1. CdI2-type S2Si (P-3m1), under an applied pressure of 1.5 GPa: r2SCAN+D4 volume 17.5 Å³ per atom [measured: S2Si (I-42d) at ambient pressure: volume = 21.34 Å³/atom (diffraction)]
2. BSe (R-3m): r2SCAN+D3(BJ) volume 16.2 Å³ per atom
3. CaCd2Te5Zn2 (Imm2): LDA volume 32.3 Å³ per atom
4. L12 NbRu3 (Pm-3m), -1.6% biaxial strain in the (111) plane: PBEsol volume 14.0 Å³ per atom
5. CaPd2SrZn (Imm2): PET-OMat-S (machine-learned potential) volume 23.3 Å³ per atom
6. Bi2S6Sr (P-31m), uniaxially strained by +2% along [1-100]: PBEsol volume 27.2 Å³ per atom
7. Al2CuLiSe4 (I-42m): WC volume 22.0 Å³ per atom
8. AgO2Sr (P4/mmm), uniaxially strained by -0.8% along [001]: SevenNet-l3i5 (machine-learned potential) volume 15.4 Å³ per atom
9. ordered Co2Si0.5Ge0.5 (P4/mmm): PBEsol volume 12.3 Å³ per atom
10. CsKLi2Se4Zr (P2): PET-OMAD-S (machine-learned potential) volume 29.7 Å³ per atom
11. NbPd4 (I4/m): PET-OMat-S (machine-learned potential) volume 15.6 Å³ per atom
12. Ta3Tl (P4/mmm), under an applied pressure of 1.5 GPa: r2SCAN+rVV10+SOC volume 18.5 Å³ per atom
13. ordered ZnS0.2Se0.8 (I-4): r2SCAN+D3(BJ)-ATM volume 21.8 Å³ per atom
14. LiRhSe2 (R-3m): HSE06 volume 18.2 Å³ per atom
15. BiGaSeTe (Cm): SG4 volume 26.8 Å³ per atom
16. ordered CdS0.4Se0.6 (R3m), -1% isotropic strain within the (0001) plane: r2SCAN volume 27.1 Å³ per atom
17. HfO3Sr (Cmcm), +1.5% isotropic strain within the (001) plane: optB88-vdW volume 14.0 Å³ per atom
18. CuNiRhSc (F-43m): HISS volume 13.8 Å³ per atom
19. 4H-SnS2 (P63mc), at 3 GPa: r2SCAN+D3(BJ) volume 21.3 Å³ per atom
20. IrLaSn3 (I4mm): vdW-DF-C09 volume 25.1 Å³ per atom
21. InPt5 (C2/m): r2SCAN volume 15.9 Å³ per atom
22. Pb2SSeSnTe (Amm2): PBEsol volume 28.6 Å³ per atom
23. NbIrGe (P-6m2): PBEsol volume 15.2 Å³ per atom [measured: NbIrGe (Pnma): volume = 15.52 Å³/atom (diffraction)]
24. BaRh2GeAs (Fmm2): HSE06 volume 21.4 Å³ per atom